{"formula": "wurtzite cadmium(II) telluride", "sg": "P6_3mc, No. 186", "xc": "r2SCAN", "formation energy per atom [eV atom⁻¹]": -0.57, "expt.": "CdTe (F-43m): formation enthalpy -92.47 kJ/mol, or -0.4792 eV/atom"}
{"formula": "IrSrB", "sg": "Cmce, No. 64", "xc": "r2SCAN", "r.m.s. velocity on the Fermi surface [10⁵ m/s]": 4.11}
{"formula": "ZrCsBrCl6", "sg": "P-1, No. 2", "xc": "r2SCAN+rVV10", "formation energy per atom [eV atom⁻¹]": -1.76}
{"formula": "K2HBr5", "sg": "Fmmm", "xc": "r2SCAN+rVV10", "computed band gap E_g [eV]": 2.42}
{"formula": "IrSrKH6", "sg": "F-43m, No. 216", "xc": "HSE06", "computed minimum vertical gap between the valence and conduction bands [eV]": 4.59}
{"formula": "Au2CuNi", "sg": "Fm-3m, No. 225", "xc": "r2SCAN", "calculated density [g/cm³]": 15.10, "crystal binding energy relative to isolated atoms [eV atom⁻¹]": 3.81, "DOS at E_F [per eV per atom]": 0.461}
{"formula": "BaLiSb", "sg": "P6_3/mmc, No. 194", "xc": "the Wannier-Mott model (on r2SCAN's masses and permittivity)", "exciton Bohr radius (Wannier-Mott model) [Å]": 31.3, "exciton binding energy in the hydrogenic Wannier model [eV]": 0.027}
{"formula": "Ac3As", "sg": "P-6m2", "xc": "r2SCAN", "atomic volume [Å³ per atom]": 41.6}
{"formula": "CaMg2Pd4", "sg": "I4/mmm", "xc": "r2SCAN", "atomic volume [Å³ per atom]": 17.8}
{"formula": "zirconium diantimonide", "sg": "Pnma, No. 62", "xc": "r2SCAN, for the best-conducting or the mean polarisation", "lowest plasmon energy ħω_p (highest-conductivity or averaged polarization) [eV]": 16.84}
{"formula": "Ge5Te4Se", "sg": "R3m", "case": "temperature: 300, doping: 20", "xc": "r2SCAN's bands with HSE06's correction to the gap (with spin-orbit coupling)", "computed E_g with SOC (negative values indicate band overlap) [eV]": 0.54}
{"formula": "cubic barium metastannate", "xc": "HSE06", "computed minimum vertical gap between the valence and conduction bands [eV]": 2.95, "computed E_g^SOC [eV]": 2.51, "expt.": "smallest direct gap 3.57 eV (cubic perovskite, single crystal, 300 K, STEM-EELS), band gap 3.1 eV (perovskite)"}
{"formula": "PbPt4Sb7", "sg": "R3, No. 146", "xc": "r2SCAN", "magnetic moment per atom [μB per atom]": 0.00}
{"formula": "CdTlAsTe3", "sg": "R3m, No. 160", "xc": "HSE06 with spin-orbit coupling", "difference between the minimum direct gap and the fundamental gap (HSE06+SOC) [eV]": 0.22, "valley splitting at the valence band maximum (HSE06) [meV]": 170}
{"formula": "Ca2SBr2", "sg": "P-3m1, No. 164", "xc": "r2SCAN+rVV10", "magnetic moment per atom [μB per atom]": 0.00}
{"formula": "Hf2N2S", "sg": "P-3m1, No. 164", "xc": "r2SCAN, averaged at 300 K", "⟨m_h*⟩ [m_e]": 0.48}